First-principles data

r2SCAN meta-GGA predicts that CrB2 (chromium diboride) (P63/mmc) has a compression modulus of 278 GPa. As measured, CrB2 (P6/mmm) has a bulk modulus of 230 GPa (powder, high-pressure X-ray diffraction).

r2SCAN meta-GGA gives Cs2UO2Cl4 (cesium uranyl tetrachloride) (C2/m) a compression modulus of 15 GPa.

r2SCAN meta-GGA gives LiScGe2O6 (Pmc21) a compression modulus of 199 GPa. As measured, LiScGe2O6 (P21/c) has a bulk modulus of 85.6 GPa (single crystal, single-crystal X-ray diffraction in a diamond-anvil cell).

r2SCAN meta-GGA predicts that ScCu4Au (P63mc) has a compression modulus of 145 GPa.

r2SCAN meta-GGA predicts that VMnOsGe (F-43m) has a compression modulus of 274 GPa.

r2SCAN+rVV10 predicts that Lu2CdS4 (Fd-3m) has a compression modulus of 74 GPa.

r2SCAN meta-GGA predicts that Nb2NiC2 (I4/mmm) has a compression modulus of 257 GPa.

r2SCAN meta-GGA gives ordered Mg0.5Cd0.5Pd (P4/mmm) a compression modulus of 116 GPa.

DFT (PBE) gives Li2Rh3B2 (Pbam) a compression modulus of 162 GPa.

r2SCAN+rVV10 gives SrNd2Se4 (I-42d) a compression modulus of 64 GPa.

r2SCAN meta-GGA gives BaGa2 (Imma) a compression modulus of 38 GPa.

r2SCAN+rVV10 gives Ca2AuBi (Amm2) a compression modulus of 45 GPa.

r2SCAN meta-GGA predicts that Sc3BeC (Pm-3m) has a compression modulus of 99 GPa.

r2SCAN+rVV10 predicts that KNa2Bi (Fm-3m) has a compression modulus of 20 GPa.

DFT (PBE) predicts that CrB-type NdPt has a compression modulus of 93 GPa.

r2SCAN+rVV10 predicts that TaO2I (Cmcm) has a compression modulus of 64 GPa.

r2SCAN+rVV10 gives Na4SiSe4 (P42/nmc) a compression modulus of 19 GPa.

r2SCAN meta-GGA gives Zr2H (P-3m1) a compression modulus of 105 GPa.

r2SCAN+rVV10 predicts that GdBO3 (gadolinium orthoborate) (P21/m) has a compression modulus of 128 GPa. In experiments on GdBO3 (monoclinic pseudo-vaterite, C2/c), the bulk modulus is 170 GPa (nanostructure, 300 K, synchrotron powder XRD in diamond anvil cell).

r2SCAN+rVV10 gives cinnabar HgTe (P3121) a compression modulus of 27 GPa. When HgTe (F-43m) is measured, the bulk modulus is 42.2 GPa (quoted from Landolt-Börnstein).

r2SCAN meta-GGA gives Y2Te4O11 (C2/c) a compression modulus of 61 GPa.

DFT (PBE) gives LiZr2Si2 (P4/mbm) a compression modulus of 108 GPa.

r2SCAN meta-GGA gives Sc3SiC (Pm-3m) a compression modulus of 114 GPa.

DFT (PBE) gives CrVN2 (P-6m2) a compression modulus of 343 GPa.

r2SCAN+rVV10 gives Li4CaEuSi2 (R-3m) a compression modulus of 43 GPa.

DFT (PBE) gives CePt2B (P6222) a compression modulus of 140 GPa.

r2SCAN meta-GGA predicts that MgNi2In3Sn2 (Amm2) (no spin) has a compression modulus of 74 GPa.

r2SCAN meta-GGA gives LaCuP (P63/mmc) a compression modulus of 102 GPa.

r2SCAN meta-GGA predicts that Ta2W3Re2Ni2 (I4/mmm) has a compression modulus of 297 GPa.

DFT (PBE) gives MoPt3 (P63/mmc) a compression modulus of 263 GPa.

r2SCAN+rVV10 predicts that Si4BiAs5 (P-3m1) has a compression modulus of 34 GPa.

r2SCAN+rVV10 predicts that NaTlSeS2 (Cmc21) has a compression modulus of 29 GPa.